Calculated properties

PBEsol gives a (100)-oriented TiNiGe surface [Pnma] (film thickness 12.4 Å) a surface formation energy of 2.54 J m⁻².
r²SCAN gives a (11-20)-oriented CaCuP surface [P63/mmc] (film thickness 4.0 Å) (remark: doubtful: it includes the strain energy of another functional's geometry) a surface formation energy of 1.18 J m⁻².
PBE predicts that a (11-20)-oriented rhombohedral BiAlO3 surface [R3c] (film thickness 5.4 Å) has an E_vac − E_VBM of 5.09 eV.
PBE gives the (10-10) surface of FeSe [P63mc] (6.8 Å film) (remark: not the ground state) a magnetic moment of 0.85 μB per atom.
r²SCAN predicts that a (001)-oriented bcc chromium surface (film thickness 5.6 Å) (remark: doubtful: it includes the strain energy of another functional's geometry) has a surface formation energy of 3.80 J m⁻². Experimentally, Cr (bcc, Im-3m) has a mean surface energy of 2.32 J/m² (value for 0 K).
PET-OMat-S (machine-learned potential) predicts that the (11-20) surface of CdMnTe2 [P-3m1] (4.2 Å film) has a surface formation energy of 0.04 J m⁻².
SevenNet-l3i5 (machine-learned potential) gives CdGeN2 [R3m] a compression modulus of 127 GPa.
PET-MAD-S 1.6 (machine-learned potential) gives a (100)-oriented ordered In0.5Al0.5N surface [Pmn21] (film thickness 6.6 Å) a surface formation energy of 1.66 J m⁻².
r²SCAN gives the (101) surface of MoCo [P4/mmm] (4.3 Å film) (remark: doubtful: it includes the strain energy of another functional's geometry) a surface formation energy of 2.75 J m⁻².
HSE06@PBE predicts that the (100) surface of GeSiO4 [Pmn21] (7.0 Å film) has an E_vac − E_VBM of 8.34 eV.
SevenNet-l3i5 (machine-learned potential) predicts that Fe substituting for Co in TaNbCo4 [F-43m] (1 in 16) has a substitution energy E_sub of -0.01 eV.
LDA predicts that the (110) surface of TaMn2Al [Fm-3m] (8.4 Å film) has a magnetic moment of 0.68 μB per atom.
MACE-MPA-0 (machine-learned potential) predicts that TaNbAsP [Imm2] has an average volume per atom of 16.5 Å³ per atom.
PBE predicts that cobalt aluminate spinel has a largest atomic spin magnetic moment of 2.575 μB. Experiment gives it an ordered moment of 2.4 μB (spinel, powder, for Co, 1.6 K, zero-field 59Co NMR with measured hyperfine coupling).
PBE gives a neutral Si interstitial in Si [R-3m] (under +1% of biaxial strain in the (111) plane, 32-atom cell, from the pure elements) (remark: doubtful: it includes the strain energy of another functional's geometry) a formation energy of 4.09 eV.
PET-OMAD-S+D3(BJ) (machine-learned potential) predicts that ordered Cd0.5Zn0.5Se [Cm] has an average volume per atom of 24.3 Å³ per atom.